Calculated properties

## stannic oxide (Pbca), neutral native tin interstitial, 48-atom cell, Sn-rich
PW91 results
remark: doubtful: it includes the strain energy of another functional's geometry
formation enthalpy: 5.18 eV

## MgZn3F8 (Immm)
PBEsol results
arithmetic mean of the Voigt and Reuss shear moduli: 38.94 GPa
E_VRH: 104.2 GPa
ω_max(Γ) of the simulation cell: 505.1 cm-1
ΔH_mix relative to MgF2 (P42/mnm) and ZnF2 (P42/mnm): 1.267 meV per atom
ν_H: 0.338
aggregate compressional wave velocity V_P: 5.951 km s⁻¹

## SrBa3O2I4 (Cm)
PBE results
ρ_calc: 4.710 g/cm3
mean nearest-neighbour distance: 2.897 Å
a: 15.58 Å
lattice parameter b: 6.816 Å
lattice parameter c: 7.788 Å
lattice parameter β (conventional cell): 117.6 deg

## ZrTiSi2 (Pmn21)
PBE results
lowest ω_opt(Γ) (< 0 if imaginary): 156.3 cm-1

## HgCdS2 (Pmn2_1), (1 1 0)-oriented surface, 14.6 Å film
HSE06@PBE results
calculated direct gap E_g,dir: 1.695 eV

## indium monosulfide, neutral indium vacancy in a sheet, 36-atom cell
HSE06 results
VBM depth below vacuum: 6.41 eV

## orthorhombic perovskite scandium aluminate
PBEsol results
calculated direct gap E_g,dir: 4.816 eV

## GeSiO4 (P21/c)
HSE06@PBE results
calculated direct gap E_g,dir: 4.964 eV

## hafnium indium carbide MAX phase, under +1.5% of biaxial strain in the (0001) plane (on the ordered crystal's own axes)
PBE results
D(E) averaged from about 0.4 eV below to about 0.4 eV above E_F: 0.282 states/eV per atom

## 4H-SiC (P63mc)
LDA results
atomic volume: 10.2 Å^3/atom
experiment: SiC (R3m): volume = 10.35 Å³/atom (diffraction)

## Bi4Se3SI4 (Pm)
r²SCAN results
enthalpy of formation: -0.56 eV atom⁻¹

## Ni3CoSi8 (Pm-3m), neutral native cobalt interstitial, 24-atom cell
PBE results
D(E) averaged from about 0.4 eV below to about 0.4 eV above E_F: 0.226 states/eV per atom

## rutile chromium dioxide, (0 0 1)-oriented surface, 7.2 Å film
PBEsol results
work function φ: 5.95 eV

## AlFe2B2 MAB phase
HSE06 results
maximum local spin moment: 1.694 μB
experiment: ordered moment = 1 μB (orthorhombic AlFe2B2 type, powder, for Fe, magnetometry)

## ZnHgSe2 (R3m), gallium atom occupying a mercury lattice site, under -1% of biaxial strain in the (0001) plane ({111} on the underlying cubic axes), 25% Ga
PBEsol results
calculated energy of the lowest unoccupied state relative to the highest occupied state: 0.000 eV

## InB2Al3P6 (Cm)
PBEsol results
average distance from B to its 4 nearest neighbors: 2.051 Å